Computed values

Task: estimate the PBEsol result for MgCd2Sc6Al3 (C2/m, no. 12) (in the unit cell of MgCd2Sc6In3).
Answer: elastic Debye temperature 351.9 K

Task: estimate the PBEsol result for CrCoPt6 (P4mm).
Answer: elastic Debye temperature 334.0 K

Q: What does r2SCAN give for MoRuSi (P-6m2, no. 187) (in the unit cell of MoRuGe)?
A: The elastic Debye temperature is 415.2 K.

Task: estimate the r2SCAN result for LaAsS4 (I41/a, no. 88).
Answer: elastic Debye temperature 273.0 K

Task: estimate the PET-MAD-S 1.6+D3(BJ) (machine-learned potential) result for In3GaP2Sb2 (Cm, no. 8).
Answer: elastic Debye temperature 249.6 K

Task: estimate the PBEsol result for Y2ScIrIn3Sn2 (Amm2, no. 38).
Answer: elastic Debye temperature 286.0 K

Task: estimate the r2SCAN result for Y2Ge3Si2 (C2/m, no. 12).
Answer: elastic Debye temperature 322.9 K

Q: What does PBEsol give for CaScAgTe3 (Cmcm, no. 63)?
A: The elastic Debye temperature is 164.8 K.

Task: estimate the r2SCAN result for CrPt2Al4 (R-3m, no. 166).
Answer: elastic Debye temperature 435.0 K

Task: estimate the r2SCAN result for Au4CuGa (Cmmm, no. 65).
Answer: elastic Debye temperature 154.3 K

Q: What does SevenNet-l3i5 (machine-learned potential) give for Heusler Co2MnGa?
A: The elastic Debye temperature is 364.8 K.
In the lab, it shows a Debye temperature of 360 K (L21 full Heusler, single crystal, calorimetric, specific heat).

Q: What does PBEsol give for MgScAg2 (P4/mmm, no. 123) (in the unit cell of MgYAg2)?
A: The elastic Debye temperature is 245.3 K.